{"compound": "FeRuSc10", "space_group": "P-1, No. 2", "method": "HSE06", "calculated band gap [eV]": 0.0}
{"compound": "zircon-type praseodymium chromate(V)", "system": "(100) surface plane, 3.6 Å thin film", "method": "PBEsol+DMFT", "remark": "4f levels left out", "calculated band gap [eV]": 0.0}
{"compound": "Li4O5Se", "space_group": "C2/c, No. 15", "system": "(001) surface plane, 3.9 Å thin film", "method": "PBEsol", "calculated band gap [eV]": 2.7}
{"compound": "sodium hexafluorogallate", "space_group": "R-3, No. 148", "system": "substitutional germanium impurity at the gallium site (Ge(Ga)), 1 in every 4 substituted", "method": "HSE06", "calculated widest gap near the Fermi level [eV]": 4.815, "calculated gap between filled and empty levels [eV]": 1.968, "net spin moment of the cell [μB]": 1, "largest spin moment on one atom [μB]": 0.406}
{"compound": "Cd2Hg3Se6Zn", "space_group": "P3m1, No. 156", "system": "neutral selenium-on-mercury antisite defect (Se(Hg)) (site 3 of 3), 36-site supercell, all Δμ = 0 relative to the elemental phases", "method": "HSE06", "remark": "doubtful: it includes the strain energy of another functional's geometry", "formation energy [eV]": 2.1}
{"compound": "NiRuScZn", "space_group": "F-43m, No. 216", "system": "substitutional niobium impurity at the scandium site (Nb(Sc)), 1 in every 8 substituted", "method": "HSE06", "substitution energy [eV]": -0.2}
{"compound": "Bi2O6Sr", "space_group": "P-31m, No. 162", "system": "substitutional ruthenium impurity at the bismuth site (Ru(Bi)), 25% Ru substitution", "method": "PBEsol+DMFT", "largest lasting moment of a d shell in the paramagnet [μB]": 2.253, "largest instantaneous moment of a d shell [μB]": 2.607}
{"compound": "La2AuCu4Si3", "space_group": "C222", "method": "HSE06", "density of states within about 0.4 eV of the Fermi level [states/eV per atom]": 0.320}
{"compound": "vanadium ditelluride", "space_group": "R3m, No. 160", "method": "r²SCAN+D3(BJ)", "lattice constant a [Å]": 3.615, "lattice constant c [Å]": 20.49, "density [g/cm³]": 6.579, "mean distance to the nearest neighbour [Å]": 2.706, "mean spacing of the layers [Å]": 6.829}
{"compound": "Ir2SnU2", "space_group": "P4/mbm, No. 127", "system": "(100) surface plane, 7.6 Å thin film", "method": "LDA", "calculated band gap [eV]": 0.0}
{"compound": "CdHgS2", "space_group": "Pmc21", "system": "Sb substituting for S (site 2 of 2), 1 in 16", "method": "AM05", "remark": "doubtful: it includes the strain energy of another functional's geometry", "substitution energy [eV]": 2.3}
{"compound": "BaIrSO", "space_group": "P21/m", "method": "HSE06", "density of states within about 0.4 eV of the Fermi level [states/eV per atom]": 0.294}
{"compound": "Ga5HfMg2", "space_group": "I4/mmm, No. 139", "system": "(100) surface plane, 8.0 Å thin film", "method": "r2SCAN", "density of states within about 0.2 eV of the Fermi level [states/eV per atom]": 0.457}
{"compound": "SrRh2Ga2", "space_group": "I4/mmm", "system": "(100) surface, 4.3 Å film", "method": "PBEsol", "calculated band gap [eV]": 0.0}
{"compound": "zirconium ditelluride", "space_group": "R-3m, No. 166", "method": "MS-PBEl", "remark": "doubtful: it includes the strain energy of another functional's geometry", "formation energy [eV/atom]": -0.9, "lab value": "ZrTe2 (P-3m1): formation enthalpy = -294.1 kJ/mol (powder, 298.15 K, fluorine combustion calorimetry)"}
{"compound": "wollastonite-type calcium metagermanate", "system": "substitutional iron impurity at the germanium site (Fe(Ge)) (site 3 of 3), 1 in every 6 substituted", "method": "AM05", "calculated widest gap near the Fermi level [eV]": 0.649, "calculated gap between filled and empty levels [eV]": 0.649}
{"compound": "Sn2PtS2Se4", "space_group": "P3m1", "system": "neutral S vacancy (next to 3 Sn), 36-atom cell", "method": "r²SCAN+rVV10", "mean outward shift of the defect site's first shell of neighbours [Å]": 0.018, "largest shift of a host atom [Å]": 0.691}
{"compound": "GeNSc3", "space_group": "P4/mbm, No. 127", "method": "r2SCAN", "lattice constant a [Å]": 6.113, "lattice constant c [Å]": 4.409, "density [g/cm³]": 4.465, "mean distance to the nearest neighbour [Å]": 2.325, "shortest distance between two atoms [Å]": 2.188}
{"compound": "alpha-UO3", "space_group": "P-3m1", "system": "(10-10) surface, 9.8 Å film", "method": "PBEsol+U", "ionization potential [eV]": 7.2}
{"compound": "ordered BaHf0.5Zr0.5F6", "space_group": "C222, No. 21", "method": "revTPSS", "remark": "doubtful: it includes the strain energy of another functional's geometry", "formation energy [eV/atom]": -3.9}
{"compound": "IGZO", "space_group": "R3m, No. 160", "system": "substitutional cadmium impurity at the indium site (Cd(In)), 1 in every 4 substituted", "method": "r2SCAN", "substitution energy [eV]": 3.1}
{"compound": "magnesium aluminum oxide", "space_group": "Cmcm, No. 63", "system": "substitutional gold impurity at the magnesium site (Au(Mg)), 1 in every 10 substituted", "method": "r2SCAN", "lattice constant a [Å]": 2.788, "lattice constant b [Å]": 9.210, "lattice constant c [Å]": 9.433, "mean distance from the doped site to its 6 nearest neighbours [Å]": 2.276, "change in volume per atom [%]": 1.546}
{"compound": "AgAu5Sb", "space_group": "P4/mmm, No. 123", "system": "neutral vacancy on the silver sublattice (V(Ag)), 28-site supercell, all Δμ = 0 relative to the elemental phases", "method": "r2SCAN", "formation energy [eV]": 0.6}
{"compound": "InAl3B2P6", "space_group": "P3m1", "system": "neutral Al vacancy (site 2 of 3), 36-atom cell", "method": "r2SCAN", "mean outward shift of the defect site's first shell of neighbours [Å]": -0.246, "largest shift of a host atom [Å]": 0.261}